Calculated properties

Within PET-OMAD-S (machine-learned potential), RuMo2IrSi8 (Cmmm, orthorhombic) is found to have a G_H of 53.89 GPa, a polycrystalline Young's modulus (Hill) of 145.7 GPa and a max. Γ phonon freq. (computed cell) of 413.4 cm-1. Within MACE-MPA-0 (machine-learned potential), ScGaIn2O6 (R3, rhombohedral) is found to have a G_H of 67.24 GPa, a polycrystalline Young's modulus (Hill) of 176.8 GPa, a second-order elastic constant C11 of 272.6 GPa, a second-order elastic constant C12 of 133.3 GPa, a second-order elastic constant C13 of 101.9 GPa and a second-order elastic constant C33 of 226.0 GPa. Within SevenNet-l3i5 (machine-learned potential), CaCdS2O8 (Amm2, orthorhombic) is found to have a G_H of 26.69 GPa and a polycrystalline Young's modulus (Hill) of 70.40 GPa. Within MACE-MPA-0 (machine-learned potential), InGaSc2O6 (R3) is found to have a G_H of 72.60 GPa, a polycrystalline Young's modulus (Hill) of 190.2 GPa, a second-order elastic constant C11 of 281.7 GPa, a second-order elastic constant C12 of 138.5 GPa, a second-order elastic constant C13 of 104.0 GPa and a second-order elastic constant C33 of 249.8 GPa. Within SevenNet-0 (machine-learned potential), FeTeO4F (C2/c, monoclinic) (remark: not the ground state) is found to have a G_H of 25.51 GPa, a polycrystalline Young's modulus (Hill) of 64.24 GPa, a ν_VRH of 0.259, a longitudinal acoustic velocity (polycrystalline average) of 4.296 km s⁻¹, an isotropic aggregate V_S of 2.450 km s⁻¹ and a Debye temperature from elastic constants of 329.6 K. CoNi3Ge2Si2 (Pm, monoclinic) was studied in PET-OMat-S (machine-learned potential), where its G_H equals 63.02 GPa, its polycrystalline Young's modulus (Hill) equals 166.7 GPa, its ν_VRH equals 0.323, its longitudinal acoustic velocity (polycrystalline average) equals 5.826 km s⁻¹, its isotropic aggregate V_S equals 2.981 km s⁻¹ and its Debye temperature from elastic constants equals 425.3 K. In4AsPSb2 (Pm, monoclinic) was studied in DFT (PBEsol) (remark: doubtful), where its G_H equals 23.63 GPa, its polycrystalline Young's modulus (Hill) equals 61.03 GPa, its ν_VRH equals 0.291, its empirical-model Hv equals 3.568 GPa, its longitudinal acoustic velocity (polycrystalline average) equals 3.864 km s⁻¹ and its isotropic aggregate V_S equals 2.096 km s⁻¹. Within DFT (PBEsol), ZnCdAl4O8 (F-43m, cubic) is found to have a G_H of 80.24 GPa, a polycrystalline Young's modulus (Hill) of 211.4 GPa, a max. Γ phonon freq. (computed cell) of 813.1 cm-1, a CdAl2O4–ZnAl2O4 mixing energy (Fd-3m endmembers as reference) of 16.10 meV per atom, a ν_VRH of 0.317 and a longitudinal acoustic velocity (polycrystalline average) of 7.839 km s⁻¹. MgZnGeSiO6 (R3, rhombohedral) was studied in rigid-ion Morse (force field), where its G_H equals 89.88 GPa, its polycrystalline Young's modulus (Hill) equals 234.4 GPa, its second-order elastic constant C11 equals 390.5 GPa, its second-order elastic constant C12 equals 163.5 GPa, its second-order elastic constant C13 equals 91.21 GPa and its second-order elastic constant C33 equals 339.1 GPa. La2FeO2S2 (C2/m, monoclinic) was studied in PET-OMat-S (machine-learned potential), where its G_H equals 35.93 GPa and its polycrystalline Young's modulus (Hill) equals 94.38 GPa. Al5PAs3Sb (Imm2) was studied in DFT (PBE), where its G_H equals 38.18 GPa, its polycrystalline Young's modulus (Hill) equals 95.92 GPa, its ν_VRH equals 0.256, its empirical-model Hv equals 5.765 GPa and its longitudinal acoustic velocity (polycrystalline average) equals 5.756 km s⁻¹. Ag2Ti2SiGe (Pmn21) was studied in PET-OMat-S (machine-learned potential), where its G_H equals 53.22 GPa, its polycrystalline Young's modulus (Hill) equals 139.0 GPa, its ν_VRH equals 0.306, its longitudinal acoustic velocity (polycrystalline average) equals 5.237 km s⁻¹, its isotropic aggregate V_S equals 2.771 km s⁻¹ and its Debye temperature from elastic constants equals 362.5 K. Ru3Ga (P63/mmc, hexagonal) was studied in SevenNet-l3i5 (machine-learned potential), where its G_H equals 10.80 GPa, its polycrystalline Young's modulus (Hill) equals 31.94 GPa, its second-order elastic constant C11 equals 267.8 GPa, its second-order elastic constant C12 equals 258.9 GPa, its second-order elastic constant C13 equals 224.3 GPa and its second-order elastic constant C33 equals 342.1 GPa. Cd3HgSeTe3 (Cm) was studied in Stillinger-Weber (force field), where its G_H equals 20.16 GPa, its polycrystalline Young's modulus (Hill) equals 52.60 GPa, its max. Γ phonon freq. (computed cell) equals 227.7 cm-1, its Cd4SeTe3–Hg4SeTe3 mixing energy (Cm endmembers as reference) equals 0.164 meV per atom, its ν_VRH equals 0.305 and its longitudinal acoustic velocity (polycrystalline average) equals 3.343 km s⁻¹. SnSiGeO6 (P1, triclinic) was studied in MACE-MPA-0 (machine-learned potential), where its G_H equals 21.50 GPa, its polycrystalline Young's modulus (Hill) equals 52.00 GPa, its max. Γ phonon freq. (computed cell) equals 939.2 cm-1, its SnGe2O6–SnSi2O6 mixing energy (C2 endmembers as reference) equals 3.150 meV per atom, its ν_VRH equals 0.209 and its longitudinal acoustic velocity (polycrystalline average) equals 3.916 km s⁻¹. Within SevenNet-0+D3(BJ) (machine-learned potential), InGaO3 (R-3, rhombohedral) is found to have a G_H of 63.62 GPa, a polycrystalline Young's modulus (Hill) of 170.5 GPa, a second-order elastic constant C11 of 292.9 GPa, a second-order elastic constant C12 of 153.1 GPa, a second-order elastic constant C13 of 118.9 GPa and a second-order elastic constant C33 of 242.9 GPa. Within PBE+D4, aluminum antimonide (F-43m, cubic) is found to have a G_H of 29.31 GPa, a polycrystalline Young's modulus (Hill) of 74.65 GPa, a second-order elastic constant C11 of 81.67 GPa, a second-order elastic constant C12 of 41.65 GPa, a second-order elastic constant C44 of 37.85 GPa and a ν_VRH of 0.274. In experiments on it, the shear modulus is 32.5 GPa (isotropic average), the Young's modulus is 83 GPa (polycrystal, 298 K), the C11 is 89.39 GPa (sphalerite, 300 K, ultrasonic wave propagation), the C12 is 44.2 GPa (single crystal, 298 K, adiabatic), the C44 is 41.6 GPa (300 K) and the Poisson's ratio is 0.33 (zincblende). Within PBE+D3(BJ), CuPt-ordered InAlP2 is found to have a G_H of 38.40 GPa, a polycrystalline Young's modulus (Hill) of 98.50 GPa, a second-order elastic constant C11 of 134.3 GPa, a second-order elastic constant C12 of 49.74 GPa, a second-order elastic constant C13 of 41.43 GPa and a second-order elastic constant C33 of 145.9 GPa. Within MACE-MPA-0 (machine-learned potential), Cd2MgZn3O6 (P1, triclinic) is found to have a G_H of 30.48 GPa, a polycrystalline Young's modulus (Hill) of 83.38 GPa, a max. Γ phonon freq. (computed cell) of 511.4 cm-1, a CdZn2O3–CdMg2O3 mixing energy (R3 endmembers as reference) of -2.330 meV per atom, a ν_VRH of 0.368 and a longitudinal acoustic velocity (polycrystalline average) of 5.178 km s⁻¹. Within MACE-MPA-0 (machine-learned potential), zinc-blende GaAs (F-43m) is found to have a G_H of 33.21 GPa, a polycrystalline Young's modulus (Hill) of 85.06 GPa, a second-order elastic constant C11 of 92.00 GPa, a second-order elastic constant C12 of 50.91 GPa, a second-order elastic constant C44 of 45.83 GPa and a ν_VRH of 0.281. Measurements on GaAs (F-43m) find a shear modulus of 46.6 GPa, a Young's modulus of 117 GPa, a C11 of 118.8 GPa (single crystal, 298 K, adiabatic), a C12 of 53.7 GPa (single crystal, 298 K), a C44 of 59.4 GPa (at room temperature, on a single crystal) and a Poisson's ratio of 0.24. Within MACE-MPA-0 (machine-learned potential), Co3NiSi2 (Pm, monoclinic) is found to have a G_H of 97.61 GPa, a polycrystalline Young's modulus (Hill) of 255.8 GPa, a max. Γ phonon freq. (computed cell) of 384.1 cm-1, a ν_VRH of 0.310, a longitudinal acoustic velocity (polycrystalline average) of 6.846 km s⁻¹ and an isotropic aggregate V_S of 3.591 km s⁻¹. Nb6PbSi (Pm-3, cubic) was studied in PET-OMat-S (machine-learned potential), where its G_H equals 55.00 GPa, its polycrystalline Young's modulus (Hill) equals 147.2 GPa, its max. Γ phonon freq. (computed cell) equals 235.7 cm-1, its ν_VRH equals 0.338, its longitudinal acoustic velocity (polycrystalline average) equals 4.983 km s⁻¹ and its isotropic aggregate V_S equals 2.466 km s⁻¹. Within PET-OMat-S+D3(BJ) (machine-learned potential), Sb4S3Te3 (Cm, monoclinic) is found to have a G_H of 15.16 GPa, a polycrystalline Young's modulus (Hill) of 38.77 GPa and a ν_VRH of 0.279. CaMg3CdO5 (Imm2, orthorhombic) was studied in MACE-MPA-0 (machine-learned potential), where its G_H equals 75.18 GPa, its polycrystalline Young's modulus (Hill) equals 189.1 GPa, its max. Γ phonon freq. (computed cell) equals 584.0 cm-1, its Mg4CdO5–Ca4CdO5 mixing energy (Immm endmembers as reference) equals 56.96 meV per atom, its ν_VRH equals 0.258 and its longitudinal acoustic velocity (polycrystalline average) equals 7.212 km s⁻¹.